Computed values

[r2SCAN+rVV10] Ba5SrC12O12N12 (R32): energy of formation = -1.41 eV/atom
[r2SCAN meta-GGA] monoclinic La₄BC₅ (P2/m): energy of formation = -0.35 eV/atom
[r2SCAN meta-GGA] tetragonal LiSiBO₄ (I4̄): energy of formation = -2.71 eV/atom
[HSE06 hybrid DFT] CaCl2 (Pbcn): energy of formation = -2.58 eV/atom; vs expt.: CaCl2 (hydrophilite, Pnnm): formation enthalpy = -795 kJ/mol (298 K)
[r2SCAN meta-GGA] trigonal SrCaLaH₇ (P3m1): energy of formation = -0.66 eV/atom
[r2SCAN meta-GGA] tetragonal Sr₂In (I4/mmm): energy of formation = -0.39 eV/atom
[r2SCAN+rVV10] hexagonal ZrRhGa (P6̄2m): energy of formation = -0.90 eV/atom
[r2SCAN+rVV10] orthorhombic NaLaGeSe₄ (Ama2): energy of formation = -1.31 eV/atom
[r2SCAN meta-GGA] YbHF (P-62m): energy of formation = -2.31 eV/atom
[r2SCAN meta-GGA] trigonal CdTi(BO₃)₂ (P312): energy of formation = -2.53 eV/atom
[r2SCAN+rVV10] orthorhombic AgO (Cccm): energy of formation = -0.17 eV/atom; vs expt.: Ag2O2 (P21/c): formation enthalpy = -5.8 kcal/mol, or -0.0629 eV/atom (298 K)
[HSE06 hybrid DFT] K2LiCuF6 (Fm-3m): energy of formation = -2.47 eV/atom
[r2SCAN meta-GGA] tetragonal KHg₂In₂ (I4/mmm): energy of formation = -0.21 eV/atom
[r2SCAN meta-GGA] cubic CaIrSb (F4̄3m): energy of formation = -0.50 eV/atom
[r2SCAN meta-GGA] cubic CsLi₂AcF₆ (Fm3̄m): energy of formation = -3.54 eV/atom
[r2SCAN+rVV10] trigonal Cs₆O₂Te (P31m): energy of formation = -1.20 eV/atom
[r2SCAN+U] monoclinic WO2 (P21/c): energy of formation = -1.98 eV/atom; vs expt.: formation enthalpy = -589.6 kJ/mol, or -2.037 eV/atom (298 K, Kubaschewski thermochemical tables)
[r2SCAN+rVV10] NbWO3Cl4 (Cm): energy of formation = -1.93 eV/atom
[r2SCAN+rVV10] orthorhombic CsZnAs (Cmce): energy of formation = -0.57 eV/atom
[r2SCAN+rVV10] Ca(SCN)2 (C2/m): energy of formation = -0.52 eV/atom
[r2SCAN+rVV10] hexagonal CsSnVO₄ (P6₃mc): energy of formation = -2.23 eV/atom
[r2SCAN meta-GGA] orthorhombic SrPdGe₂ (Cmcm): energy of formation = -0.67 eV/atom
[r2SCAN meta-GGA] monoclinic SrTeO₃ (Cc), non-spin-polarized: energy of formation = -2.03 eV/atom
[r2SCAN+rVV10] hexagonal SrGaSn (P6₃/mmc): energy of formation = -0.66 eV/atom
[r2SCAN+D4] trigonal Ga₃AsO₆ (P3̄): energy of formation = -1.90 eV/atom
[DFT (PBEsol)] LiPtH2 (R-3m): energy of formation = -0.36 eV/atom
[DFT (PBEsol)] Ca2NiRhH5 (P4/mmm): energy of formation = -0.56 eV/atom
[r2SCAN meta-GGA] KNbWO6 (P2): energy of formation = -2.60 eV/atom
[r2SCAN meta-GGA] tetragonal BiThTe (P4/nmm): energy of formation = -1.07 eV/atom
[r2SCAN meta-GGA] trigonal ZnScON (P3m1): energy of formation = -1.99 eV/atom
[HSE06 hybrid DFT] hexagonal BaIn₂As₂ (P6₃/mmc): energy of formation = -0.74 eV/atom
[r2SCAN meta-GGA] tetragonal LaAuAl₃ (I4mm): energy of formation = -0.72 eV/atom